{"compound": "ordered In0.5Ga0.5S", "space_group": "P4/mmm, no. 123", "method": "SevenNet-l3i5 (machine-learned potential)", "cell volume per atom [Å³/atom]": 20.8}
{"compound": "Pb3Hf2SnO9", "space_group": "Pm, no. 6", "method": "DFT (LDA)", "remark": "doubtful: it includes the strain energy of another functional's geometry", "formation enthalpy [eV/atom]": -2.45}
{"compound": "Ho2O2S", "space_group": "P-3m1", "method": "MACE-MPA-0 (machine-learned potential)", "cell volume per atom [Å³/atom]": 16.4}
{"compound": "PbAlS2F", "space_group": "P4/mmm, no. 123", "system": "strained +4.5% in shear between [001] and [100]", "method": "PET-MAD-S 1.6 (machine-learned potential)", "remark": "without LO-TO splitting", "maximum zone-center phonon frequency (no LO-TO splitting) [cm^-1]": 436}
{"compound": "AlB5As6", "space_group": "Amm2", "method": "r2SCAN+rVV10", "remark": "doubtful: it includes the strain energy of another functional's geometry", "formation enthalpy [eV/atom]": 0.38}
{"compound": "GeCr2SiSe6", "space_group": "R3, no. 146", "method": "revPBE", "effective mass of electrons [mₑ]": 0.49}
{"compound": "HfZrAl", "space_group": "Ima2, no. 46", "method": "DFT-PBE", "remark": "doubtful: it includes the strain energy of another functional's geometry", "formation enthalpy [eV/atom]": -0.26}
{"compound": "Ge5Si", "space_group": "P-3m1, no. 164", "system": "-3% biaxial (0001) strain at constant perpendicular cell length", "method": "r2SCANh", "calculated band gap [eV]": 0.66}
{"compound": "W4CrN5", "space_group": "I4/m", "system": "at 3 GPa", "method": "DFT-PBEsol", "cell volume per atom [Å³/atom]": 9.8}
{"compound": "NiAs-type TiS", "system": "(0001) in-plane biaxial strain of +1.5%", "method": "DFT-PBE", "cell volume per atom [Å³/atom]": 15.2, "experimental value": "unstrained TiS (P63/mmc): volume 15.18 Å³/atom (diffraction)"}
{"compound": "CoAuSn8", "space_group": "C222, no. 21", "method": "SevenNet-0 (machine-learned potential)", "cell volume per atom [Å³/atom]": 24.6}
{"compound": "Ti2Ga", "space_group": "P63/mmc", "method": "DFT-PBE", "density of states within about 0.2 eV of the Fermi energy [states/eV per atom]": 1.206, "isotropically averaged Drude plasma energy [eV]": 3.472, "in-plane Drude plasma frequency [eV]": 2.689, "unscreened plasma frequency along c [eV]": 4.659, "ρ × λ (directional average) [10⁻¹⁶ Ω m²]": 10.54, "(ρλ)_ab [10⁻¹⁶ Ω m²]": 15.98}
{"compound": "IrCo", "space_group": "P63/mmc, no. 194", "system": "+3.6% biaxial (0001) strain at constant perpendicular cell length", "method": "DFT-PBE", "remark": "not the ground state", "density of states within about 0.2 eV of the Fermi energy [states/eV per atom]": 1.539, "average Fermi velocity [10⁵ m/s]": 2.817, "DOS spin polarization near E_F [%]": -22.28, "largest local magnetic moment (spin contribution) [μB]": 1.782, "total energy per atom referenced to zero strain [meV/atom]": 61.79, "direction-averaged in-plane stress σ_ip (positive for tension) [GPa]": 18.89}
{"compound": "LiCdF3", "space_group": "Pm-3m, no. 221", "method": "DFT-r2SCAN", "formation enthalpy [eV/atom]": -2.56}
{"compound": "TaNbSe5", "space_group": "Cmcm, no. 63", "system": "pressure: 1 GPa", "method": "PET-OMat-S (machine-learned potential)", "cell volume per atom [Å³/atom]": 39.5}
{"compound": "TiMoN", "space_group": "R3m, no. 160", "method": "DFT-PBE", "cell volume per atom [Å³/atom]": 12.3}
{"compound": "GaAlNSb", "space_group": "P3m1, no. 156", "system": "lattice parameters set to GaAlNAs values", "method": "optB88-vdW", "density of states within about 0.2 eV of the Fermi energy [states/eV per atom]": 0.302, "average Fermi velocity [10⁵ m/s]": 5.327}
{"compound": "In2TeSe", "space_group": "P4/mmm", "system": "at 3 GPa", "method": "DFT (LDA)", "remark": "doubtful: the k-mesh, or the interpolation on it, may be too coarse", "density of states within about 0.2 eV of the Fermi energy [states/eV per atom]": 0.534, "average Fermi velocity [10⁵ m/s]": 6.412}
{"compound": "NiGeS2", "space_group": "P-3m1", "method": "LAK", "density of states within about 0.2 eV of the Fermi energy [states/eV per atom]": 0.621, "average Fermi velocity [10⁵ m/s]": 4.289}
{"compound": "TiTaC2", "space_group": "R-3m, no. 166", "method": "DFT-r2SCAN", "remark": "doubtful: it includes the strain energy of another functional's geometry", "formation enthalpy [eV/atom]": -0.93}
{"compound": "cubic RbCdF3", "space_group": "Pm-3m, no. 221", "method": "vdW-DF", "minimum optical phonon frequency ω_min at the Γ point (imaginary modes negative) [cm^-1]": 43.72}
{"compound": "Li2FeF4", "space_group": "P4122, no. 91", "method": "PBE+U", "cell volume per atom [Å³/atom]": 11.1}
{"compound": "Mn3Co3S8", "space_group": "R-3m, no. 166", "system": "(0001) in-plane biaxial strain of +2.4%", "method": "DFT (LDA)", "calculated band gap [eV]": 0.00}
{"compound": "MgCuPCl", "space_group": "Pmm2, no. 25", "system": "uniaxial strain ε = -0.75% along [100]", "method": "DFT-PBEsol", "density of states within about 0.2 eV of the Fermi energy [states/eV per atom]": 0.251, "average Fermi velocity [10⁵ m/s]": 4.790}